DFT results

(110)-oriented m-zirconium oxide surface, film 10.9 angstroms in thickness; hybrid DFT (HSE06); calculated smallest direct gap: 5.303 eV; vs lab value: bulk ZrO2 (monoclinic, P21/c): smallest direct gap 5.3 eV (electron energy loss spectroscopy)
(10-10)-oriented Al1 Ga2 Sb3 surface [P63mc, no. 186], film 7.5 angstroms in thickness; HISS+SOC; calculated smallest direct gap: 1.282 eV
(010)-oriented C1 Si5 Sn2 surface [Cm, no. 8], film 3.9 angstroms in thickness; HISS; calculated smallest direct gap: 1.111 eV
(11-20)-oriented ordered Hg0.5Zn0.5S0.75Te0.25 surface [P3m1, no. 156], film 8.1 angstroms in thickness; HISS; calculated smallest direct gap: 2.114 eV